| Formula | Space group | Case | Method | Remark | Result | measured |
|---|---|---|---|---|---|---|
| ordered Hf0.75Ti0.25Se2 | - | point defect Vac_Hf⁰ (site 2 of 2) in a sheet, 36-atom cell | WC | - | theoretical energy separation between the highest filled and lowest empty states 0.000 eV | - |
| monoclinic Ga2AlAs3 | C2 | (1 0 0)-oriented surface, 6.0 Å film | PET-OMAD-S+D3(BJ) (machine-learned potential) | - | E_surf 1.02 J/m^2 | - |
| hexagonal Y2CS | P63/mmc | - | SevenNet-0 (machine-learned potential) | - | bulk modulus B 104 GPa | - |
| hexagonal Ca3Mg3In2 | P-62m | (10-10)-oriented surface, 13.9 Å film | TM | - | theoretical VBM–CBM gap 0.00 eV | - |
| rhombohedral ordered In0.625Ga0.375P0.5As0.5 | R3m | point defect Si_P (site 3 of 4), 1 in 12 | r2SCAN+D3(BJ) | - | substitution energy E_sub 1.95 eV | - |
| Nb2CSe2 | - | point defect N_C in a sheet, 1 in 9 | r2SCAN+SOC | doubtful: it includes the strain energy of another functional's geometry | substitution energy E_sub -0.87 eV | - |
| hexagonal VSn2 | P6422 | (0001)-oriented surface, 9.7 Å film | PBEsol | doubtful | E_surf 1.03 J/m^2 | - |
| rhombohedral Nb2GaC | R-3m | (11-20)-oriented surface, 4.7 Å film | PBEsol | - | vacuum work function 3.67 eV | - |
| AlIn2Sb3 | Imm2 | - | HSE06 | - | atomic volume 26.4 A^3/atom | - |
| HfTiSnS6 | P1 | - | rev-vdW-DF2 | - | lattice parameter a 3.575 Å; b lattice parameter 6.821 Å; c-axis length 8.642 Å; ρ 4.549 g/cm³; average distance from each atom to its closest neighbor 2.478 Å; mean interatomic distance between hafnium and its 6 nearest neighbouring atoms 2.546 Å | - |
| monoclinic GaB4As5 | Cm | point defect Zn_Ga, 1 in 5 | HSE06 | doubtful | theoretical largest gap near E_F 0.595 eV; total spin magnetic moment of the cell 0.000 Bohr magnetons; largest local magnetic moment (spin contribution) 0.000 Bohr magnetons | - |
| β-ZnP2 | P21/c | - | HSE06 | - | theoretical largest gap near E_F 1.437 eV; theoretical energy separation between the highest filled and lowest empty states 1.437 eV | band gap = 1.6 eV (beta, monoclinic, exciton optical spectroscopy) |
| monoclinic Ge5Si | P21 | point defect N_Ge (site 2 of 5), 1 in 20 | HSE06 | - | substitution energy E_sub 1.92 eV | - |
| trigonal ScTeI | P3m1 | 2D form, 2 layers | HSE06+D3(BJ) | - | theoretical lowest direct bandgap 1.891 eV | - |
| tetragonal RuIr8 | I4/mmm | (1 1 0)-oriented surface, 11.5 Å film | PBEsol | - | near-Fermi-level density of states (DOS, window half-width ≈ 0.2 eV) 0.980 states/eV per atom | - |
| monoclinic K2Cd2STeSe | Cm | - | PBEsol | doubtful | m_h* (harmonic average over directions) 0.472 m0 | - |
| rhombohedral Y4TeSe2 | R-3m | point defect Vac_Se⁰, 28-atom cell, from the pure elements | r2SCAN+SOC | doubtful: it includes the strain energy of another functional's geometry | defect formation enthalpy ΔH_f 4.57 eV | - |
| rhombohedral ordered Ba0.5Sr0.5TlI3 | R3 | - | HSE06 | - | theoretical largest gap near E_F 4.354 eV; theoretical energy separation between the highest filled and lowest empty states 4.354 eV | - |
| SrCaMgP2 | Cmc21 | (110) surface, 8.2 Å film | r2SCAN+D3(BJ) | - | E_surf 1.31 J/m^2 | - |
| Zr3NiCu2Al3 | P31m | neutral Cu interstitial, 27-atom cell | r2SCAN | - | largest atomic shift in the host crystal 0.536 Å | - |
| rhombohedral CsGdS2 | R-3m | point defect Rb_Cs, 1 in 7 | HSE06 | - | theoretical largest gap near E_F 2.776 eV; theoretical energy separation between the highest filled and lowest empty states 2.776 eV; total spin magnetic moment of the cell 49 Bohr magnetons; largest local magnetic moment (spin contribution) 7.015 Bohr magnetons | - |
| TbIr2Si2 | I4/mmm | - | HISS | - | near-Fermi-level density of states (DOS, window half-width ≈ 0.2 eV) 0.225 states/eV per atom; spin polarisation near the Fermi level 11.68 %; largest local magnetic moment (spin contribution) 6.058 Bohr magnetons | ordered moment = 8.1 μB (I, for Tb) |
| monoclinic TaSn3S4Se4 | Pm | 2D form, 1 layer | HSE06+D3(BJ) | doubtful | vacuum work function 5.46 eV | - |
| SrMg5Y4 | P4/mmm | - | HSE06 | - | near-Fermi-level density of states (DOS, window half-width ≈ 0.4 eV) 0.793 states/eV per atom | - |
| tetragonal Au4GaSnSb2 | I4/mmm | (1 0 0)-oriented surface, 5.6 Å film | LDA | doubtful | near-Fermi-level density of states (DOS, window half-width ≈ 0.2 eV) 0.542 states/eV per atom | - |
| tetragonal Mg2MnIr5B2 | P4/mbm | point defect Cu_Ir (4-fold site), 1 in 20 | PBEsol | not the ground state | near-Fermi-level density of states (DOS, window half-width ≈ 0.4 eV) 0.380 states/eV per atom; spin polarisation near the Fermi level 35.29 %; largest local magnetic moment (spin contribution) 3.001 Bohr magnetons | - |
| orthorhombic ordered CdS0.6Te0.4 | Imm2 | - | MS-B86bl | - | electron effective mass m* 0.10 m0 | - |
| cubic Pt3Al | Pm-3m | point defect Be_Al, 1 in 8 | HSE06 | - | substitution energy E_sub 2.02 eV | - |
| ScCu5 | P6/mmm | - | PBEsol | - | E_form -0.13 eV per atom | - |
| rhombohedral BaIrNiCu | R3m | (11-20)-oriented surface, 4.2 Å film | rMS-RPBEl | - | vacuum work function 3.66 eV | - |
| hexagonal HfOsAs | P-62m | (10-10)-oriented surface, 11.3 Å film | PBEsol | - | vacuum work function 3.92 eV | - |
| MgCd2S3 | P-3m1 | (10-10) surface, 9.8 Å film | r2SCAN | - | E_surf 1.03 J/m^2 | - |